Computed values

1. Ca<sub>3</sub>PBi [No. 221]: DFT (PBEsol) (remark: without LO-TO splitting) ω<sub>max</sub>(Γ) 361 cm⁻¹
2. ordered In<sub>0.2</sub>Ga<sub>0.4</sub>Al<sub>0.4</sub>Sb [No. 44]: DFT (PBEsol) (remark: without LO-TO splitting) ω<sub>max</sub>(Γ) 325 cm⁻¹
3. ordered Mg<sub>0.5</sub>Zn<sub>0.5</sub>O [No. 123], under biaxial strain of +3% in the (001) plane: vdW-DF-cx (remark: without LO-TO splitting) ω<sub>max</sub>(Γ) 525 cm⁻¹
4. SnSi3 [R3m], +1.5% uniaxial strain along [11-20]: DFT (PBEsol) (remark: without LO-TO splitting) ω<sub>max</sub>(Γ) 463 cm⁻¹
5. GdTaP<sub>2</sub>Cl<sub>2</sub> [No. 166]: PET-OMat-S (machine-learned potential) (remark: without LO-TO splitting) ω<sub>max</sub>(Γ) 361 cm⁻¹
6. NaInTe<sub>2</sub> [No. 140]: DFT (PBE) (remark: without LO-TO splitting) ω<sub>max</sub>(Γ) 182 cm⁻¹
7. CdB2TiO6 [R-3]: MACE-MPA-0 (machine-learned potential) (remark: without LO-TO splitting) ω<sub>max</sub>(Γ) 1154 cm⁻¹
8. In<sub>2</sub>GaSb<sub>2</sub>Bi [No. 8]: DFT (PBE) (remark: without LO-TO splitting) ω<sub>max</sub>(Γ) 192 cm⁻¹
9. Ru<sub>2</sub>Si<sub>5</sub> [No. 123]: MACE-MPA-0 (machine-learned potential) (remark: without LO-TO splitting) ω<sub>max</sub>(Γ) 472 cm⁻¹
10. wurtzite CdS [P63mc]: SevenNet-l3i5+D3(BJ) (machine-learned potential) (remark: without LO-TO splitting) ω<sub>max</sub>(Γ) 285 cm⁻¹; vs experiment: CdS (F-43m): highest zone-centre phonon 246 cm⁻¹ (film, 4.1 nm, 100 K, in situ resonant Raman)
11. ScZnInC2 [P-4m2]: PET-OMAD-S (machine-learned potential) (remark: without LO-TO splitting) ω<sub>max</sub>(Γ) 523 cm⁻¹
12. bismuth oxyselenide [No. 139], under biaxial strain of -1.6% in the (001) plane: MACE-MPA-0 (machine-learned potential) (remark: without LO-TO splitting) ω<sub>max</sub>(Γ) 436 cm⁻¹
13. SrSnHf<sub>2</sub>O<sub>6</sub> [No. 123]: MACE-MPA-0 (machine-learned potential) (remark: without LO-TO splitting) ω<sub>max</sub>(Γ) 768 cm⁻¹
14. rock-salt VC [Fm-3m], +1% biaxial strain in the (001) plane: DFT (PBEsol) (remark: without LO-TO splitting) ω<sub>max</sub>(Γ) 585 cm⁻¹
15. ScNbN<sub>2</sub>O [No. 65], [010] axis strained by +2%, remaining dimensions unchanged: DFT (PBE) (remark: without LO-TO splitting) ω<sub>max</sub>(Γ) 804 cm⁻¹
16. AlB<sub>5</sub>As<sub>6</sub> [No. 187]: PBE+D3(BJ) (remark: without LO-TO splitting) ω<sub>max</sub>(Γ) 740 cm⁻¹
17. ordered W<sub>0.375</sub>Mo<sub>0.625</sub> [No. 35]: PET-OMat-S (machine-learned potential) (remark: without LO-TO splitting) ω<sub>max</sub>(Γ) 247 cm⁻¹
18. FeCo<sub>2</sub> [No. 139]: DFT (PBE) (remark: without LO-TO splitting) ω<sub>max</sub>(Γ) 262 cm⁻¹
19. germanium tetraiodide [No. 215]: r2SCAN+D3(BJ) (remark: without LO-TO splitting) ω<sub>max</sub>(Γ) 249 cm⁻¹
20. MnFe<sub>2</sub>Pt<sub>3</sub> [No. 123]: PET-OMat-S (machine-learned potential) (remark: without LO-TO splitting) ω<sub>max</sub>(Γ) 241 cm⁻¹
21. ordered In<sub>0.5</sub>Ga<sub>0.5</sub>P<sub>0.25</sub>As<sub>0.75</sub> [No. 6]: PET-OMat-S (machine-learned potential) (remark: without LO-TO splitting) ω<sub>max</sub>(Γ) 320 cm⁻¹
22. ThNi<sub>2</sub>P<sub>2</sub> [No. 129]: SevenNet-l3i5 (machine-learned potential) (remark: without LO-TO splitting) ω<sub>max</sub>(Γ) 338 cm⁻¹
23. SnGeSiS<sub>6</sub> [No. 3]: SevenNet-0 (machine-learned potential) (remark: without LO-TO splitting) ω<sub>max</sub>(Γ) 560 cm⁻¹
24. copper gallium oxide [No. 156]: SevenNet-0 (machine-learned potential) (remark: without LO-TO splitting) ω<sub>max</sub>(Γ) 564 cm⁻¹; vs experiment: CuGaO2 (rhombohedral delafossite, R-3m): highest zone-centre phonon 729 cm⁻¹ (Raman spectroscopy)
25. InAlNSb [No. 115]: DFT (r2SCAN) (remark: without LO-TO splitting) ω<sub>max</sub>(Γ) 569 cm⁻¹
26. V<sub>2</sub>CoAu [No. 123]: MACE-MPA-0 (machine-learned potential) (remark: without LO-TO splitting) ω<sub>max</sub>(Γ) 249 cm⁻¹
27. fluorite PrO<sub>2</sub>, under 12 GPa: PET-OMat-S (machine-learned potential) (remark: without LO-TO splitting) ω<sub>max</sub>(Γ) 423 cm⁻¹
28. gallium arsenide [No. 216], at the lattice parameters of GaP: DFT (PBEsol) (remark: without LO-TO splitting) ω<sub>max</sub>(Γ) 305 cm⁻¹; vs experiment: unstrained GaAs (F-43m): highest zone-centre phonon 268.2 cm⁻¹ (far-infrared ellipsometry)
29. ordered Sn<sub>0.5</sub>Ge<sub>0.5</sub> [No. 186], +2.4% [0001] uniaxial strain: DFT-LDA (remark: without LO-TO splitting) ω<sub>max</sub>(Γ) 238 cm⁻¹
30. rock-salt HfN [Fm-3m]: DFT (PBEsol) (remark: without LO-TO splitting) ω<sub>max</sub>(Γ) 513 cm⁻¹
31. Mo<sub>3</sub>InTe<sub>3</sub> [No. 176]: PET-OMAD-S (machine-learned potential) (remark: without LO-TO splitting) ω<sub>max</sub>(Γ) 268 cm⁻¹
32. WS2, sheet, -0.75% biaxial strain in its plane: Stillinger-Weber (force field) (remark: without LO-TO splitting) ω<sub>max</sub>(Γ) 486 cm⁻¹